{"formula": "zinc-blende GaAs", "sg": "F-43m", "case": "on the r2SCAN structure", "xc": "HSE", "theoretical bandgap energy [eV]": 1.4, "experiment": "band gap = 1.42 eV (300 K)"}
{"formula": "MoF5", "sg": "C2/m, monoclinic", "xc": "r²SCANh", "theoretical bandgap energy [eV]": 1.9}
{"formula": "BiNaCs2Cl6", "sg": "Fm-3m, cubic", "case": "geometry from r2SCAN plus rVV10 nonlocal correlation", "xc": "G0W0@r²SCAN", "theoretical bandgap energy [eV]": 6.2, "experiment": "optical gap = 3.42 eV (UV-vis absorption)"}
{"formula": "SrNa2GeS4", "sg": "R3c, rhombohedral", "xc": "vdW-DF2", "theoretical bandgap energy [eV]": 2.1, "experiment": "band gap = 3.8 eV (powder, optical absorption edge)"}